Within PET-OMat-S (machine-learned potential), Ti3Nb2C4 (C2/m) (-1.2% biaxial strain in the (010) plane) is found to have a volume of 11.5 Å³ per atom.

Within r²SCAN, chalcopyrite MgSiAs2 (I-42d) is found to have a volume of 23.4 Å³ per atom.

Se1 Te2 Zn3 (I-4m2) was studied in LDA, where its volume equals 25.1 Å³ per atom.

Within HSE, O8 Pb1 Se2 Tl2 (R-3m) is found to have a volume of 17.4 Å³ per atom.

Ni3 Si2 Y1 (P6/mmm) was studied in AM05, where its volume equals 13.5 Å³ per atom.

As2 B3 Ga1 N1 P1 (Cm) was studied in GFN1-xTB (tight binding), where its volume equals 12.8 Å³ per atom.

RuCoNi2Si8 (R-3m) (at 6 GPa) was studied in HISS, where its volume equals 12.6 Å³ per atom.

Within HSE, TiNiGe half-Heusler (+2.4% axial strain in the [111] direction) is found to have a volume of 14.9 Å³ per atom.

Within rVV10, C16H8F6O6S2 (P-1) (at 0.5 GPa) is found to have a volume of 10.7 Å³ per atom. Experimentally, C16H8F6O6S2 (P-1) at ambient pressure has a volume of 11.34 Å³/atom (100 K, diffraction).

Within r²SCAN+rVV10, Sn2HgS3 (I4/mmm) is found to have a volume of 22.8 Å³ per atom.

Co1 Ge1 Mn1 (P6_3/mmc) was studied in r²SCAN (remark: doubtful), where its volume equals 12.7 Å³ per atom.

chalcopyrite CdGeAs2 (I-42d) (under 2 GPa pressure) was studied in SCAN+rVV10, where its volume equals 24.2 Å³ per atom.